Calculated properties

Al2MnNi (110) surface (P4/mmm, #123), 7.9 Å film
functional: r²SCAN
work function: 4.60 eV

CoCuNiRu (100) surface (I-4m2, #119), 7.1 Å film
functional: r²SCAN
work function: 4.98 eV

AgCuO4 (110) surface (Imma, #74), 6.1 Å film
functional: PBE+D3(BJ)
work function: 7.02 eV

Ge2Si4TaW2 (010) surface (Cm, #8), 6.9 Å film
functional: r²SCAN
work function: 4.27 eV

anti-Ruddlesden-Popper OSb2Sr4 (100) surface, 12.3 Å film
functional: PBE
work function: 2.93 eV

FeB (Pnma), (001) surface, 4.0 Å film
functional: MS2
work function: 4.68 eV
experiment: FeB (Pnma): work function 3.6 eV

β-MoSi2 (P6222), (0001) surface, 13.1 Å film
functional: HSE06
work function: 4.10 eV
experiment: MoSi2 (I4/mmm): work function 4.73 eV

niobium phosphide (110) surface (I41md, #109), 3.5 Å film
functional: PBEsol
work function: 4.35 eV

CoOPtSe (11-20) surface (R3m, #160), 7.9 Å film
functional: PBE+U
work function: 4.96 eV

NbZn3, thin film exposing the (111) face, about 9 Å thick
functional: LDA
work function: 4.01 eV

Pd4Se (001) surface (P-421c, #114), 8.5 Å film
functional: LDA
work function: 5.13 eV

B2 RuTi (110) surface, 8.7 Å film
functional: PBEsol
work function: 4.67 eV

MoTa2W2 (010) surface (Fmm2, #42), 6.8 Å film
functional: PBEsol
work function: 4.88 eV

Ge2S3Se, P substituting for S (site 1 of 3) in a sheet, 8.33% P
functional: PBE
remark: doubtful
work function: 5.87 eV

GeSiTi (100) surface (Fdd2, #43), 6.1 Å film
functional: LDA
work function: 4.08 eV

As4Na4PdPt (100) surface (C2/m, #12), 6.8 Å film
functional: PBE
work function: 2.31 eV

MoSi4W (100) surface (C2/m, #12), 3.9 Å film
functional: optB88-vdW
work function: 4.52 eV

Nb2AsP (Pc), (010) surface, 9.6 Å film
functional: PBE
work function: 3.97 eV

C40 vanadium disilicide (0001) surface, 6.3 Å film
functional: r²SCAN
remark: doubtful
work function: 4.07 eV
experiment: VSi2 (P6422): work function 4.63 eV (photoemission in ultrahigh vacuum)

CHf2N2Zr (10-10) surface (P-3m1, #164), 11.3 Å film
functional: PBEsol
work function: 3.41 eV

strontium hexaboride (110) surface (Pm-3m, #221), 11.9 Å film
functional: HSE03
work function: 4.93 eV
experiment: SrB6 (Pm-3m): work function 2.67 eV (thermionic emitter)

HfSiTe (P4/nmm), (100) surface, 5.5 Å film
functional: RPBE
work function: 4.08 eV

TaC, (110) film, about 8 Å thick, with Nb for the outermost Ta
functional: PBEsol
work function: 4.04 eV

MoP (P-6m2), (11-20) surface, 8.1 Å film
functional: RPBE
work function: 4.41 eV